We ran DFT (r2SCAN) on ScTi2N3 (space group Immm) and found that its net magnetization is 0.00 Bohr magnetons per atom.
When CdSnI4 (space group R-3m) is calculated with HSE06+D3, the net magnetization is 0.00 Bohr magnetons per atom.
When CaBe2Ge2-type SmNi2As2 is calculated with DFT (r2SCAN) (remark: 4f moments left out), the net magnetization is 0.00 Bohr magnetons per atom.
We ran DFT (r2SCAN) on Ge3Te4 (space group R-3m) and found that its net magnetization is 0.00 Bohr magnetons per atom.
We ran r2SCAN+rVV10 on Hg2Zn2TeS3 (space group C2) and found that its net magnetization is 0.00 Bohr magnetons per atom.
We ran DFT (r2SCAN) on Sr2CaO3 (space group Fddd) and found that its net magnetization is 0.00 Bohr magnetons per atom.
We ran r2SCAN+rVV10 on MgHg3Se4 (space group P-43m) and found that its net magnetization is 0.00 Bohr magnetons per atom.
When Na2Ca2TeO6 (space group C2/m) is calculated with DFT (r2SCAN), the net magnetization is 0.00 Bohr magnetons per atom.
We ran DFT (r2SCAN) on FeCoSi2 (space group P21) and found that its net magnetization is 0.26 Bohr magnetons per atom.
When KLiSn (space group I4/mmm) is calculated with DFT (r2SCAN), the net magnetization is 0.00 Bohr magnetons per atom.
When Rb2Cr2O7 (space group C2/c) is calculated with DFT (r2SCAN), the net magnetization is 0.00 Bohr magnetons per atom.
When Sr3Hf2O7 (space group Ccce) is calculated with DFT (r2SCAN), the net magnetization is 0.00 Bohr magnetons per atom.
We ran B3LYP on Al5O6(BO3) (space group Cmc21) and found that its net magnetization is 0.00 Bohr magnetons per atom.
We ran DFT (r2SCAN) on K3DySb2O6 (space group P-3m1) (remark: 4f moments left out) and found that its net magnetization is 0.00 Bohr magnetons per atom.
We ran hybrid DFT (HSE06) on perovskite SrBiO3 and found that its net magnetization is 0.00 Bohr magnetons per atom.
When C14 HfAl2 is calculated with r2SCAN+rVV10, the net magnetization is 0.00 Bohr magnetons per atom.
When Nb3AlC2 (space group P63/mmc) is calculated with rev-vdW-DF2, the net magnetization is 0.00 Bohr magnetons per atom.
When Bi3Se2S (space group P-3m1) is calculated with r2SCAN+D4, the net magnetization is 0.00 Bohr magnetons per atom.
When HoFe3B2 (space group P6/mmm) is calculated with r2SCAN+rVV10 (remark: 4f moments left out), the net magnetization is 0.00 Bohr magnetons per atom.
When Rb4Hf3S14 (space group C2/c) is calculated with r2SCAN+rVV10, the net magnetization is 0.00 Bohr magnetons per atom.
When CaPb3Te4 (space group Cmmm) is calculated with r2SCAN+rVV10, the net magnetization is 0.00 Bohr magnetons per atom.
We ran DFT (r2SCAN) on Ti2NbCo3 (space group Imma) and found that its net magnetization is 0.63 Bohr magnetons per atom.
When K2Ni3F8 (space group C2/m) is calculated with r2SCAN+U (remark: the magnetic order is undecided), the net magnetization is 0.46 Bohr magnetons per atom.
We ran DFT (r2SCAN) on Li3Ni4TiO8 (space group C2/m) and found that its net magnetization is 0.19 Bohr magnetons per atom.
We ran OFR2 on Co2MnGe (space group Fm-3m) and found that its net magnetization is 1.25 Bohr magnetons per atom. As measured, it has a saturation moment per atom of 1.232 μB.
We ran DFT (r2SCAN) on Sc3SbSe2 (space group C2/c) and found that its net magnetization is 0.00 Bohr magnetons per atom.
We ran HSE06+D3 on Nd2GeI2 (space group P-3m1) (remark: 4f moments left out) and found that its net magnetization is 0.00 Bohr magnetons per atom.
We ran HSE06+D3 on LiSbS (space group P4/nmm) and found that its net magnetization is 0.00 Bohr magnetons per atom.
When Li2PdGe (space group F-43m) is calculated with DFT (PBEsol), the net magnetization is 0.00 Bohr magnetons per atom.
When Li4TaNb3O12 (space group R3) is calculated with DFT (r2SCAN), the net magnetization is 0.00 Bohr magnetons per atom.
We ran DFT (r2SCAN) on Ho2Tm2Ir3 (space group R-3m) (remark: 4f moments left out) and found that its net magnetization is 0.00 Bohr magnetons per atom.
We ran DFT (PBEsol) on Cu2Ni3Se8 (space group C2/m) and found that its net magnetization is 0.00 Bohr magnetons per atom.